With LAK, we obtain for Lu substituting for W in WAl5 (P6322) (1 in 8) (remark: doubtful: it includes the strain energy of another functional's geometry) a ΔE_sub of 1.25 eV.
With r2SCAN, we obtain for TaWGe2Si2 (P4/mmm) an enthalpy of formation of -0.17 eV/atom.
With TM, we obtain for Nb substituting for Ta in L12 TaIr3 (Pm-3m) (1 in 8) (remark: doubtful: it includes the strain energy of another functional's geometry) a ΔE_sub of 0.24 eV.
Calculations on Sb on the Se site (Sb_Se) (site 1 of 3) in ordered GeS0.25Se0.75 (P2_1) (1 of 12 replaced) with optB88-vdW yield a theoretical maximum bandgap in the neighbourhood of the Fermi energy of 0.601 eV and a theoretical HOMO-LUMO gap of 0.000 eV. Measurements on GeS0.25Se0.75 (alloy, Pnma) find a band gap of 1.27 eV (nanostructure, diffuse reflectance).
Calculations on HfTi4C2N3 (C2/m) with r2SCAN yield a D(E) averaged from about 0.2 eV below to about 0.2 eV above E_F of 0.320 states/eV per atom.
Calculations on a two-dimensional structure of YZnPS (R-3m) (2L) with HISS yield an IP of 7.12 eV.
With r2SCAN+SOC, we obtain for the (100) surface of In2BSb3 (I-4m2) (8.5 Å film) (remark: doubtful: it includes the strain energy of another functional's geometry) a surface energy per unit area of 0.38 J/m².
Calculations on Nb3WC4 (R-3m) with r2SCAN+SOC yield a D(E) averaged from about 0.2 eV below to about 0.2 eV above E_F of 0.357 states/eV per atom.
With PBEsol, we obtain for ScAg3As2O7N (Cm) (two widely spaced dopants) (remark: doubtful) a theoretical maximum bandgap in the neighbourhood of the Fermi energy of 0.721 eV.
Calculations on a neutral As antisite on the P site (As_P) (site 2 of 4) in Ga7AlP4As4 (R3m) (supercell of 48 atoms) with LDA yield a theoretical maximum bandgap in the neighbourhood of the Fermi energy of 0.830 eV and a theoretical HOMO-LUMO gap of 0.830 eV.
With r2SCAN+D3(BJ), we obtain for Y4Ag4SeS3Te4 (Pm) a hole eff. mass (directional harmonic avg.) of 0.572 m_e and a mixing energy relative to YAgSeTe and YAgSTe in the R-3m structure of 3.551 meV atom⁻¹.
With HSE06, we obtain for Nb3N2 (R-3c) a D(E) averaged from about 0.2 eV below to about 0.2 eV above E_F of 0.402 states/eV per atom.
With HSE06, we obtain for NaLuS2 (R-3m) an a of 3.900 Å, a unit-cell parameter c of 19.92 Å, a mass density of 4.975 g/cm^3, a mean NN distance of 2.750 Å and an average distance from S to its 6 nearest neighbors of 2.801 Å. Measurements on it find a = 3.891 Å (X-ray diffraction).
With HSE03, we obtain for MgCu3Zn2(10-10) surface (P6_3/mmc) (7.2 Å thick film) a theoretical E_g of 0.00 eV.
Calculations on Ru on the vanadium site (Ru_V) in A15 V3Pd (Pm-3n) (1 of 24 replaced) with HSE06 yield a D(E) averaged from about 0.4 eV below to about 0.4 eV above E_F of 0.803 states/eV per atom.
With HSE06, we obtain for Ru on the Rh site (Ru_Rh) in Hf3RhCu2Al3 (P31m) (1 of 6 replaced) a D(E) averaged from about 0.4 eV below to about 0.4 eV above E_F of 0.478 states/eV per atom.